DFT results

crystal; space group; method; remark; result; measured
CuCN2; Cmcm; HSE06; doubtful: it relaxed to a cell whose proportions differ from the given one's by over 8%; average volume per atom 10.5 Å^3/atom; volume 10.86 Å³/atom (diffraction)
SrN6; Fddd, orthorhombic; LDA; -; calculated band gap 3.64 eV; -
HfMoSn; I4/mmm, tetragonal; r2SCAN+SOC; -; ΔE_f -0.17 eV per atom; -
glaserite-type K3LuV2O8; -; PBEsol; -; average volume per atom 15.8 Å^3/atom; volume 16.07 Å³/atom (293 K, diffraction)